Computed values

PBE0 gives monazite-type LaVO4 a volume of 13.9 Å³/atom. In experiments on LaVO4 (P21/c), the volume is 13.91 Å³/atom (diffraction).